DFT results

Q: What does PET-OMat-S (machine-learned potential) give for Sc₂Ga₃BN₆ [Cm, #8]?
A: The wavenumber of the lowest-lying optical phonon at the Brillouin zone centre (negative if imaginary) is -392.4 cm^-1.

As measured, NbP (I41md) has a bulk modulus of 207 GPa (synchrotron XRD in a diamond anvil cell).
Task: estimate the CHGNet 0.3.0 (machine-learned potential) result for niobium phosphide [I4₁md, #109].
Answer: B0 159 GPa

Q: What does rev-vdW-DF2 give for CuPbO2 [P4mm]?
A: The average volume per atom is 14.9 Å³ per atom.

Experimentally, In (A6 (tetragonal), I4/mmm) has a Young's modulus of 10.69 GPa. Experimentally, In (face-centred tetragonal, I4/mmm) has a shear modulus of 3.73 GPa.
Q: What does MACE-MPA-0 (machine-learned potential) give for In [Fm-3m]?
A: The Hill shear modulus is 3.27 GPa, the Hill Young's modulus EH is 9.47 GPa, the elastic stiffness coefficient c11 is 31.07 GPa, the elastic stiffness coefficient c12 is 28.15 GPa and the elastic stiffness coefficient c44 is 5.58 GPa.

Q: What does MACE-MPA-0 (machine-learned potential) give for Sc₂GaAlO₆ [R3, #146]?
A: The formation energy from the elements is -3.07 eV/atom.

Task: estimate the DFT-PBE result for VWC₂ [P6̄m2, #187].
Answer: B0 274 GPa

Q: What does DFT-PBE give for LiBeAs [P4/nmm, #129] (under biaxial strain of +0.75% in the (110) plane) (remark: without LO-TO splitting)?
A: The highest-frequency Γ mode without LO–TO splitting is 552 cm^-1.

Task: estimate the PET-OMat-S (machine-learned potential) result for HfReS₂Se₂ [P3m1, #156] (remark: doubtful: it includes the strain energy of another functional's geometry).
Answer: formation energy from the elements -0.69 eV/atom